Calculated properties

- InGa3Al3Sb7 [R3m]: vdW-DF-cx (remark: doubtful: the gap is so narrow that the bands may be crossed or inverted) computed band gap 0.05 eV
- tetragonal Ti3MnPd4 [P4/mmm], under biaxial strain of -1.6% in the (001) plane: r2SCAN mean density of states in a window of roughly ±0.2 eV centred on EF 0.536 states/eV per atom, strain-induced change in total energy 4.181 meV/atom, average in-plane stress (σxx + σyy)/2 (tensile > 0) -2.792 GPa
- trigonal WTi2Se6 [P-31m]: PBEsol magnetic moment per atom 0.16 Bohr magnetons per atom
- monoclinic TiMo3W2PtCu [Pm]: PBEsol average volume per atom 14.9 Å³ per atom
- tetragonal AgIn4 [I4_1/a]: PBEsol mean density of states in a window of roughly ±0.2 eV centred on EF 0.446 states/eV per atom
- Ba4MgO5 [I4/m]: HSE06 ΔEf -2.41 eV per atom
- NaPuCO5 [P63/mmc], +3.6% biaxial strain in the (11-20) plane, other dimensions held: HSE06 magnetic moment per atom 0.38 Bohr magnetons per atom
- hexagonal Nb6CuAsP [P-6], under biaxial strain of +2.4% in the (0001) plane: r2SCAN average volume per atom 16.9 Å³ per atom
- B2 RhGa: GAM mean density of states in a window of roughly ±0.2 eV centred on EF 0.413 states/eV per atom, average Fermi velocity 4.403 10⁵ m/s
- orthorhombic LaSc2Si4 [Immm]: SG4 mean density of states in a window of roughly ±0.2 eV centred on EF 0.428 states/eV per atom
- TiCoCu [I4mm]: r2SCAN average volume per atom 12.8 Å³ per atom
- TaAg5 [P4/mmm]: EAM (force field) average volume per atom 17.3 Å³ per atom
- orthorhombic selenious anhydride [Pmc2_1], under biaxial strain of -1.5% in the (100) plane: HSE06+D3 a-axis length 5.078 Å, unit-cell edge length b 4.435 Å, c lattice constant 7.685 Å, mass density 4.259 g cm⁻³, ⟨dNN⟩ 1.676 Å, maximum first-shell O–neighbour separation r_max 1.790 Å [experimental value: unstrained SeO2 (selenolite, tetragonal, P42/mbc): density 4.161 g/cm³ (299 K, X-ray diffraction)]
- Au7Al [Fm-3m]: PET-OMat-S (machine-learned potential) average volume per atom 17.6 Å³ per atom
- hexagonal Sc3CoGa3Ge2 [P-62m]: HSE12s average volume per atom 16.7 Å³ per atom
- high-pressure clinoenstatite (magnesium metasilicate), under biaxial strain of +2% in the (100) plane: r2SCAN average volume per atom 10.4 Å³ per atom [experimental value: unstrained MgSiO3 (Pbca): volume 10.39 Å³/atom (diffraction)]
- cubic Pt7Al [Fm-3m], uniaxially strained by +3% along [111]: r2SCAN strain-induced change in total energy 8.505 meV/atom, uniaxial stress (tension positive) 6.271 GPa
- tetragonal Sc4PtAuAg6 [I4mm]: r2SCAN average volume per atom 18.3 Å³ per atom
- monoclinic scandium digermanide [C2/m]: SCAN+rVV10 computed band gap 0.00 eV [experimental value: ScGe2 (Cmcm): band gap 0 eV (a metal, no gap)]
- trigonal U2N2S [P-3m1]: PBEsol+SOC computed band gap 0.00 eV
- NbWCu2Al4 [C2]: r2SCAN ΔEf -0.11 eV per atom
- rhombohedral Ga3Al4P6As [R3m]: PBEsol average volume per atom 20.6 Å³ per atom
- tetragonal FeCo15Ni4 [P4/mmm], under 7.5 GPa pressure: PBEsol mean density of states in a window of roughly ±0.4 eV centred on EF 1.114 states/eV per atom, spin polarisation near the Fermi level -53.57 %, highest spin moment of any atom 2.387 μ_B
- trigonal SrEu2Al6Ge6 [P-31m]: PBEsol mass density 5.022 g cm⁻³, ⟨dNN⟩ 2.639 Å, a-axis length 7.299 Å, c lattice constant 7.089 Å, average distance from the Sr site to its 6 nearest neighbors 3.079 Å
- cubic TaMnCoAl [F-43m]: GAM speed of sound (longitudinal, polycrystalline) 6.139 km s⁻¹, S-wave velocity of the polycrystalline material 3.638 km s⁻¹, θD^el 510.7 K
- monoclinic In2ZnSiO4 [C2/m], under biaxial strain of +1.5% in the (001) plane: r2SCAN maximum first-shell In–neighbour separation r_max 2.350 Å, (001) out-of-plane strain -0.898 %
- tetragonal Ti5Rh4Co [P4/mmm]: PBEsol (remark: doubtful) magnetic moment per atom 0.02 Bohr magnetons per atom
- tetragonal ZrRhAl5 [P4/mmm], under biaxial strain of -2.4% in the (100) plane: PBEsol mean density of states in a window of roughly ±0.2 eV centred on EF 0.327 states/eV per atom, strain-induced change in total energy 18.09 meV/atom, average in-plane stress (σxx + σyy)/2 (tensile > 0) -7.335 GPa
- hexagonal Ba9Te2SeC9 [P-62m]: SevenNet-l3i5 (machine-learned potential) G_VRH 11.05 GPa, Young's modulus E in the Hill approximation 29.67 GPa, C11 56.18 GPa, C12 45.17 GPa, C13 8.76 GPa, C33 53.31 GPa
- orthorhombic copper(II) metasilicate [Pmma], under biaxial strain of -1.6% in the (001) plane: PBE0 (remark: not the ground state) magnetic moment per atom 0.20 Bohr magnetons per atom
- rhombohedral W5Al2C3 [R-3m]: PBEsol mean density of states in a window of roughly ±0.2 eV centred on EF 0.656 states/eV per atom
- HfPtSe4 [C2/m]: vdW-DF-cx mean density of states in a window of roughly ±0.2 eV centred on EF 0.141 states/eV per atom